First-principles data

Within HSE, Ca2La3Sb3O14 [R-3m] is found to have a calculated band gap E_g of 4.29 eV.
NaLiNpF6 [P-31c] was studied in HSE, where its calculated band gap E_g equals 4.20 eV.
LaCu3P2 [C2/m] was studied in HSE, where its calculated band gap E_g equals 0.00 eV.
SrPb2SnCl8 [Pmmm] was studied in r2SCAN+rVV10, where its calculated band gap E_g equals 3.33 eV.
K2Mg2Ge2O7 [P-31m] was studied in HSE, where its calculated band gap E_g equals 5.45 eV.
Rb6US6 [R-3] was studied in HSE, where its calculated band gap E_g equals 2.41 eV.
Within HSE, LaFeWO6 [Pc] is found to have a calculated band gap E_g of 3.24 eV.
Within HSE, C24H18Cl4Mn2N12 [P-1] is found to have a calculated band gap E_g of 2.46 eV.
La6CSe5 [C2/m] was studied in HSE, where its calculated band gap E_g equals 0.00 eV.
Tl2PaZr2Se6 [C2/m] was studied in HSE, where its calculated band gap E_g equals 0.00 eV.
Within HSE, KBaPSe4 [Pnma] is found to have a calculated band gap E_g of 2.05 eV.
Within HSE, Cs2VF6 [Cmcm] is found to have a calculated band gap E_g of 3.41 eV.
Within HSE, BaLaCuTeSe2 [Pnma] is found to have a calculated band gap E_g of 1.50 eV.
Within r²SCAN, Sc2Cu3Ga4 [Cmce] is found to have a calculated band gap E_g of 0.00 eV.
Cu4PbP10 [R3m] was studied in HSE, where its calculated band gap E_g equals 1.06 eV.
Within HSE, EuMn2As2 [P-3m1] is found to have a calculated band gap E_g of 0.43 eV.
Within HSE, C15H17N3OS [P-1] is found to have a calculated band gap E_g of 3.39 eV.
Within HSE, RbNa2TaO4 [I-42m] is found to have a calculated band gap E_g of 5.57 eV.
Within HSE, Sr2GaNbO6 [C2/m] is found to have a calculated band gap E_g of 4.96 eV. Experimentally, Sr2GaNbO6 (I4/m) has a band gap of 3.8 eV (powder, diffuse reflectance).
Within HSE, NH4Zr2(PO4)3 [R3c] is found to have a calculated band gap E_g of 6.31 eV.
Within HSE, FeIr2 [P-3m1] is found to have a calculated band gap E_g of 0.00 eV.
Within HSE, LiTl3Zr3S8 [R-3m] is found to have a calculated band gap E_g of 1.40 eV.
ScTaPd6 [P4/mmm] was studied in r²SCAN, where its calculated band gap E_g equals 0.00 eV.
TlCeVCl6 [P-31c] was studied in r2SCAN+U+rVV10, where its calculated band gap E_g equals 1.21 eV.
Within HSE, Ba4AuO [P2_1/m] is found to have a calculated band gap E_g of 0.00 eV.
InCrF6 [C2/m] was studied in HSE, where its calculated band gap E_g equals 5.28 eV.
Within HSE, Fr4AgBr3 [Cmmm] is found to have a calculated band gap E_g of 2.33 eV.
Ti2Fe3Ge2 [R3m] was studied in HSE, where its calculated band gap E_g equals 0.00 eV.
Within r2SCAN+U, Sr2TiNbO6 [P4/mmm] is found to have a calculated band gap E_g of 0.00 eV.
Within r²SCAN, Sc9Se2 [Cmc2_1] is found to have a calculated band gap E_g of 0.00 eV.
LiScPd2 [P4/mmm] was studied in r²SCAN, where its calculated band gap E_g equals 0.00 eV.
Within r²SCAN, AuZn2Sn4 [R-3m] is found to have a calculated band gap E_g of 0.00 eV.